DFT results

With DFT-LDA, we obtain for Cs2AgBiCl6 double perovskite (Fm-3m) (-2.4% biaxial strain in the (001) plane) a volume of 27.9 Å³/atom. Experiment gives unstrained Cs2AgBiCl6 (Fm-3m) a volume of 31.43 Å³/atom (293 K, diffraction).

Calculations on In2Ge2ScGaTe6 (C2) with MACE-MPA-0 (machine-learned potential) yield a highest zone-centre vibration of the computed cell of 158.6 cm⁻¹.

With r2SCAN meta-GGA, we obtain for Ti4Ni4In2BiSb (I-4, No. 82) ((001) plane strained biaxially by -1%) (remark: without LO-TO splitting) a highest zone-center phonon of 271 cm-1.

Calculations on alpha-PbBiVO5 (at p = 7.5 GPa) with r²SCANh yield a calculated band gap of 3.49 eV.

Calculations on ordered In0.25Al0.75P0.5Sb0.5 (R3m, No. 160) with r2SCAN meta-GGA yield a lowest optical phonon at the zone centre (negative if imaginary) of 44.92 cm⁻¹.

Calculations on ordered In0.25Al0.75Sb (P3m1, No. 156) with DFT-LDA yield a volume of 29.6 Å³/atom.

Calculations on AgLaZnIn2 (I4mm) with vdW-DF3-opt1 yield a formation energy of -0.39 eV/atom.

With r²SCAN+SOC, we obtain for Ti3MoIr2 (Cmmm, No. 65) ((001) plane strained biaxially by +0.5%) a density of states within about 0.2 eV of the Fermi level of 0.354 states/eV per atom, an energy relative to the unstrained cell of 0.832 meV/atom and a mean in-plane stress, positive in tension of 1.893 GPa.